Q: What does PBEsol give for monoclinic CsGaTe$_2$ (space group C2/c, #15) (-2% biaxial strain in the (010) plane)?
A: The longest Ga–X distance (X = first-shell neighbor) is 2.645 Å and the relative change in the (010) interplanar spacing is 2.024 %.

Q: What does PBE+D3(BJ) give for SiSe2 (space group Ibam)?
A: The ε(0) is 7.0.

Task: estimate the LDA result for Sc2InGaS6 (space group R3) (remark: doubtful).
Answer: hole effective mass m$_h$* harmonically averaged over directions 0.698 m_e

Task: estimate the PET-MAD-S 1.6 (machine-learned potential) result for antifluorite Li$_2$O (at 12 GPa).
Answer: average volume per atom 7.1 Å³ per atom
Measurements on Li2O (Fm-3m) at ambient pressure find a volume of 8.23 Å³/atom (diffraction).

Task: estimate the revPBE+D3 result for a sheet of SrBi2Se4.
Answer: ionisation energy 6.12 eV

Q: What does PBE give for rhombohedral ordered In$_{0.5}$Ga$_{0.5}$N (space group R3m, #160) (-1.2% biaxial strain in the (0001) plane) (remark: doubtful: the gap is so narrow that the bands may be crossed or inverted)?
A: The calculated E$_{gap}$ is 0.10 eV.
As measured, In0.5Ga0.5N (alloy, wurtzite, P63mc) has a band gap of 1.75 eV (film, 295 K, optical absorption).

Q: What does rev-vdW-DF2 give for Ag2Co2AlGaO6 (space group Pmm2) (spins ferromagnetic)?
A: The DOS within ~0.4 eV of E$_F$ is 0.414 states/eV per atom, the degree of spin polarisation around E$_F$ is -87.53 % and the largest atomic spin magnetic moment is 2.523 μ_B.

Q: What does LDA give for WMoN2 (space group P3m1) (remark: doubtful: the average over energy may be far from the value at the Fermi level itself, and can even change the other way)?
A: The DOS within ~0.2 eV of E$_F$ is 0.624 states/eV per atom.

Task: estimate the PBE result for trigonal Ni$_2$In$_3$ (space group P$\bar{3}$m1, #164).
Answer: wavenumber of the lowest-lying optical phonon at the Brillouin zone centre (negative if imaginary) 104.5 cm-1

Q: What does PBEsol give for orthorhombic Zr$_3$Ge$_3$N$_8$ (space group Imm2, #44) (+2% uniaxial strain along [001], other dimensions held) (remark: doubtful)?
A: The hole effective mass m$_h$* harmonically averaged over directions is 2.383 m_e.

Task: estimate the PBEsol result for Cs6OCl4 (space group R-3c) (-1% uniaxial strain along [0001]).
Answer: average volume per atom 37.2 Å³ per atom
As measured, unstrained Cs6OCl4 (R-3c) has a volume of 38.18 Å³/atom (diffraction).

Q: What does HSEsol give for cubic SrTiO3 (space group Pm-3m)?
A: The calculated direct band gap is 3.530 eV.
Experiment gives it a smallest direct gap of 3.75 eV (perovskite, ellipsometry).

Task: estimate the PBEsol result for tetragonal HfTaPtZn (space group P4mm, #99).
Answer: average volume per atom 16.8 Å³ per atom

Task: estimate the PBE result for monoclinic Pb$_2$LaPS$_6$ (space group C2/m, #12).
Answer: ρ 5.343 g/cm³, mean nearest-neighbour (NN) spacing 2.459 Å, lattice constant a 11.45 Å, cell length b 6.895 Å, unit cell dimension c 7.147 Å and angle β between the conventional lattice vectors a and c 121.2 degrees

Task: estimate the r2SCAN result for orthorhombic Mn$_2$PtPdNi$_4$ (space group Pmmm, #47).
Answer: total magnetic moment per atom 1.35 μ_B/atom

Q: What does HSE06@PBE give for high quartz (SiO$_2$) (+1.5% uniaxial strain along [1-100], other dimensions held)?
A: The calculated direct band gap is 7.686 eV.
In experiments on unstrained SiO2 (P42/mnm), the optical gap is 8.75 eV (single crystal, 290 K, optical absorption threshold).